First-principles data

We ran GGA-PBEsol on NaLiTaNbO6 [No. 146] and found that its formation energy is -2.67 eV/atom. We ran revPBE on CsSnIBr2 perovskite [No. 123] (remark: doubtful: it includes the strain energy of another functional's geometry) and found that its formation energy is -1.16 eV/atom. When Y2Lu2S5O [No. 5] is calculated with GGA-PBE, the formation energy is -2.23 eV/atom. We ran PW91 on Nb8C5N [No. 65] (remark: doubtful: it includes the strain energy of another functional's geometry) and found that its formation energy is -0.69 eV/atom. We ran DFT-LDA on MoAlSi [No. 153] (remark: doubtful: it includes the strain energy of another functional's geometry) and found that its formation energy is -0.45 eV/atom. We ran GGA-PBEsol on In5GaAl4P10 [No. 6] and found that its formation energy is -0.34 eV/atom. When Cs3AgO [No. 194] is calculated with r2SCAN meta-GGA, the formation energy is -0.69 eV/atom. When WMo3SeTe7 [Pm] is calculated with PET-OMat-S (machine-learned potential) (remark: doubtful: it includes the strain energy of another functional's geometry), the formation energy is -0.22 eV/atom. When Cd3Hg3S3TeSe2 [P31m] is calculated with PET-OMAD-S (machine-learned potential), the formation energy is -0.34 eV/atom. We ran r²SCAN+rVV10 on Hf5Al2C3 [No. 166] (remark: doubtful: it includes the strain energy of another functional's geometry) and found that its formation energy is -0.90 eV/atom. Experiment gives CrSi2 (P6222) a formation enthalpy of -80 kJ/mol (298 K). We ran GGA-PBEsol on hexagonal CrSi2 and found that its formation energy is -0.47 eV/atom. We ran RPBE on PbSnTe2 [No. 123] (remark: doubtful: it includes the strain energy of another functional's geometry) and found that its formation energy is -0.33 eV/atom. Measurements on Co2C (Pnnm) find a formation enthalpy of 16.72 kJ/mol (298 K). We ran GGA-PBE on Co2C [Pnnm] (remark: doubtful: it includes the strain energy of another functional's geometry) and found that its formation energy is 0.08 eV/atom. When Zr3C2 [No. 160] is calculated with GGA-PBE, the formation energy is -0.77 eV/atom. We ran GGA-PBE on Sr3CaPb12 [No. 229] and found that its formation energy is -0.36 eV/atom. We ran GGA-PBEsol on K5Sr2Sb3 [No. 139] and found that its formation energy is -0.61 eV/atom. When orthorhombic perovskite LaInO3 is calculated with GGA-PBE (remark: doubtful: it includes the strain energy of another functional's geometry), the formation energy is -2.49 eV/atom. Experimentally, HCdOCl (P63mc) has a formation enthalpy of -498 kJ/mol (powder, 298 K, observed value from the National Bureau of Standards thermochemical tables). When HCdOCl [No. 186] is calculated with MACE-MPA-0 (machine-learned potential), the formation energy is -1.24 eV/atom. In experiments on Al2O3 (R-3c), the formation enthalpy is -1669.8 kJ/mol (α, 298 K). We ran GGA-PBE on α-Al2O3 [No. 167] and found that its formation energy is -2.98 eV/atom. When Rb8SnGeS8 [F-43m] is calculated with PET-OMat-S (machine-learned potential), the formation energy is -0.96 eV/atom. We ran DFT-LDA on a 2D sheet of GeSb2Te4 [No. 160] (number of layers: 1) (remark: doubtful: it includes the strain energy of another functional's geometry) and found that its formation energy is -0.04 eV/atom. When Mg2Zn2S3Se [No. 38] is calculated with GGA-PBE, the formation energy is -1.06 eV/atom. We ran GGA-PBE on TaWCo6 [P-6m2] and found that its formation energy is -0.16 eV/atom. When HfWTe8 [No. 89] is calculated with GGA-PBE, the formation energy is -0.24 eV/atom. We ran DFT-LDA on SiGe2N4 [No. 1] (remark: doubtful: it includes the strain energy of another functional's geometry) and found that its formation energy is -0.79 eV/atom. When a sheet of Bi2BrI5 [Cm] (1 layer) is calculated with PET-OMat-S+D3(BJ) (machine-learned potential), the formation energy is -0.75 eV/atom. We ran PET-MAD-S 1.6+D3(BJ) (machine-learned potential) on Sc3In2N5 [No. 166] and found that its formation energy is -1.39 eV/atom. In experiments on AgTlTe (Pnma), the formation enthalpy is -63.6 kJ/mol, or -0.22 eV/atom (298 K, EMF). When AgTlTe [No. 62] is calculated with r2SCAN meta-GGA, the formation energy is -0.26 eV/atom. When MgZnGaAl3O8 [No. 160] is calculated with GGA-PBE (remark: doubtful: it includes the strain energy of another functional's geometry), the formation energy is -2.54 eV/atom. We ran r2SCAN meta-GGA on YLuO3 [R3c] (remark: doubtful: it includes the strain energy of another functional's geometry) and found that its formation energy is -3.96 eV/atom. When BiSbTe3 [No. 160] is calculated with SevenNet-0+D3(BJ) (machine-learned potential), the formation energy is -0.20 eV/atom. When Ga2ScAlO6 [No. 1] is calculated with r²SCAN+rVV10, the formation energy is -2.82 eV/atom.